WRe2S3Se3, sheet, -2% biaxial strain in its plane / HSE06@PBE / theoretical Eg^dir: 0.873 eV
β-cristobalite silicon dioxide (No. 122), +1.5% biaxial strain in the (001) plane / GW (G0W0 from PBE) / theoretical Eg^dir: 8.767 eV; vs observed: unstrained SiO2 (P42/mnm): optical gap = 8.75 eV (single crystal, 290 K, optical absorption threshold)
trigonal HfSnS4 (No. 156), +1% biaxial strain in the (0001) plane / GGA-PBE / theoretical Eg^dir: 1.681 eV
ordered MgI1.25Br0.75, 2D sheet, +4.5% biaxial strain in its plane / HSE06@PBE / theoretical Eg^dir: 4.707 eV